First-principles data

Crystal & Space group & Case & Functional & Remark & Result & measured \\
\hline
C$_4$H$_{10}$N$_4$O$_2$ & P2$_1$/c & strained +3.6% in shear between [010] and [001] & rVV10 & - & theoretical band gap 4.1 eV & - \\
In$_2$AsPO$_6$ & R3m & - & MACE-MPA-0+D3(BJ) (machine-learned potential) & without LO-TO splitting & top optical phonon 789 cm-1 & - \\
Cu$_2$BiLaO$_4$ & P$\bar{3}$m1 & - & r2SCAN & - & energy of formation -1.7 eV/atom & - \\
HgCo$_2$RhSc$_4$ & R$\bar{3}$m & (0001)-plane biaxial strain: -1.2% & MACE-MPA-0 (machine-learned potential) & - & energy relative to the unstrained cell 2.313 meV/atom; mean in-plane stress, positive in tension -1.835 GPa & - \\
AlNi$_4$Ca$_4$ & C2/m & (010)-plane biaxial strain: +0.75% & r2SCAN+rVV10 & - & volume 20 Å³/atom & - \\
Mn2Hg2SeTe3 & Cm & - & MACE-MPA-0 (machine-learned potential) & - & volume 34 Å³/atom & - \\
Ge$_7$Si$_6$C & R3m & at 12 GPa & MACE-MPA-0 (machine-learned potential) & - & volume 18 Å³/atom & - \\
ZnSeO4 & I41/a & +1.5% uniaxial strain along [100] & rev-vdW-DF2 & - & volume 12 Å³/atom & - \\
Al$_2$Ni$_2$PtCu & Amm2 & - & PBEsol & - & energy of formation -0.5 eV/atom & - \\
VSCl & C2/m & ε = -2.4% along [010], all other strain components zero & r2SCAN+D3(BJ) & doubtful: the average over energy may be far from the value at the Fermi level itself, and can even change the other way & density of states within about 0.2 eV of the Fermi level 0.623 states/eV per atom & - \\
5H-VBaO$_3$ & - & - & PBEsol+DMFT & - & largest lasting moment of a d shell in the paramagnet 0.909 μB; largest instantaneous moment of a d shell 1.813 μB; mass enhancement of the quasiparticles 1.817 & - \\
ScGdO$_3$ & P6$_3$/mmc & - & PBEsol & - & net moment 1.4 μB/atom & - \\
Cu6AuSn & P-6m2 & - & LDA & - & volume 13 Å³/atom & - \\
ordered Zn$_{0.4}$Cd$_{0.2}$Hg$_{0.4}$Se$_{0.4}$Te$_{0.6}$ & P1 & ordered, space group P1, 54% unlike pairs & PBEsol & - & density 6.724 g/cm³; mean distance to the nearest neighbour 2.587 Å; lattice constant a 7.532 Å; lattice constant b 8.748 Å; lattice constant c 9.736 Å & - \\
TaPt$_3$TeSe$_7$ & Pm & - & LDA & doubtful: it includes the strain energy of another functional's geometry & energy of formation -0.4 eV/atom & - \\
VBaNaF$_6$ & P312 & (0001)-plane biaxial strain: -1% & LDA & - & largest spin moment on one atom 1.708 μB; energy relative to the unstrained cell 0.596 meV/atom; mean in-plane stress, positive in tension -0.644 GPa & - \\
C$_{24}$H$_{15}$F$_6$O$_8$PS$_8$ & P$\bar{1}$ & - & HSE06+D3(BJ) & - & theoretical smallest direct gap 0.264 eV & - \\
ReSnS$_4$ & P3m1 & - & r2SCAN+rVV10 & - & density of states within about 0.2 eV of the Fermi level 0.283 states/eV per atom; shear modulus (Hill average) 23.41 GPa; Young's modulus (Hill average) 60.59 GPa; Poisson's ratio (Hill average) 0.294 & - \\
Ag$_4$Au$_2$PtNi & Pm & (001)-plane biaxial strain: +1.5% & PBEsol & - & volume 16 Å³/atom & - \\
ordered LiNbSe$_{1.5}$S$_{0.5}$ & P3m1 & - & r2SCAN & - & lowest optical phonon at the zone centre (negative if imaginary) 48.29 cm⁻¹ & - \\
CrAsSiO & Pmmn & parallel (FM) spin order & PBEsol & - & spin polarisation near the Fermi level 4.59 %; largest spin moment on one atom 3.413 μB & - \\
Fe$_2$Sc$_2$Ge$_3$ & Cmcm & - & r2SCAN & - & energy of formation -0.5 eV/atom & - \\
Cu$_3$CaSi$_2$ & C2/m & - & PBEsol & - & energy of formation -0.3 eV/atom & - \\
SnBa$_2$OS$_3$ & Immm & - & AM05 & - & elastic Debye temperature 258.4 K & - \\
Ni$_2$Mo$_2$W & I4mm & under uniaxial strain of -2.4% in the [001] direction & PBEsol & - & density of states within about 0.2 eV of the Fermi level 0.352 states/eV per atom; energy relative to the unstrained cell 10.40 meV/atom; uniaxial stress, positive in tension -10.43 GPa & - \\
C6H2B2Cl2O4 & P-1 & at 2 GPa & DD-RSH-CAM & - & theoretical smallest direct gap 6.141 eV & - \\
Pt$_4$FePd$_3$ & P4/mmm & - & optB88-vdW & - & net moment 0.5 μB/atom & - \\
Mo$_2$NbTiO$_6$ & R3 & - & MS0 & - & net moment 0.3 μB/atom & - \\
YAsO$_4$ & I4$_1$/amd & - & SevenNet-0 (machine-learned potential) & without LO-TO splitting & top optical phonon 630 cm-1 & highest zone-centre phonon = 896 cm⁻¹ (Raman) \\
WTa$_7$ & R$\bar{3}$m & - & revTPSS & - & theoretical band gap 0.0 eV & - \\
ordered BaZn$_{0.5}$Cd$_{0.5}$ & Imm2 & - & HSE06 & - & volume 36 Å³/atom & - \\
ZrYN$_2$ & P4/mmm & - & rMS-RPBEl & - & volume 13 Å³/atom & - \\